Sn3MnCs2O8 (R3m) by HSE06 => Young's modulus in HSE06 60 GPa, shear modulus 22 GPa, bulk modulus 64 GPa, longitudinal sound speed 4.235 km/s
zirconium orthosilicate (I41/amd) by HSE06 => Young's modulus in HSE06 278 GPa, shear modulus in HSE06 107 GPa, bulk modulus in HSE06 226 GPa, Young's modulus over density 59.6 GPa cm³/g; vs experimental value: Young's modulus = 226 GPa (zircon, ceramic, sintered product), shear modulus = 109.3 GPa (single crystal, 295 K, Voigt-Reuss-Hill average of measured adiabatic elastic constants), bulk modulus = 227 GPa (zircon, single crystal, 298 K, assumed K' of 6.5; data considered anomalous, high-pressure X-ray diffraction)
Cr3KO8 (C2/m) by HSE06 => Young's modulus in HSE06 50 GPa, shear modulus in HSE06 20 GPa, bulk modulus 32 GPa
VTi2O4 (Fdd2) by HSE06 => Young's modulus in HSE06 230 GPa, shear modulus 89 GPa, bulk modulus 180 GPa, shear modulus of the softest plane and direction 57.6 GPa
MgMnTi2O6 (R3) by HSE06 => Young's modulus in HSE06 214 GPa, shear modulus 82.3 GPa, bulk modulus in HSE06 178 GPa
ULa6O12 (R-3) by HSE06 => Young's modulus in HSE06 142 GPa, shear modulus in HSE06 54 GPa, bulk modulus 127.4 GPa
BaCaSn (Pnma) by HSE06 => Young's modulus in HSE06 48 GPa, shear modulus 19.6 GPa, bulk modulus in HSE06 29 GPa, polycrystalline Poisson's ratio 0.224
monazite-type LaAsO4 (P21/c) by HSE06 => Young's modulus in HSE06 121 GPa, shear modulus 46.3 GPa, bulk modulus 103 GPa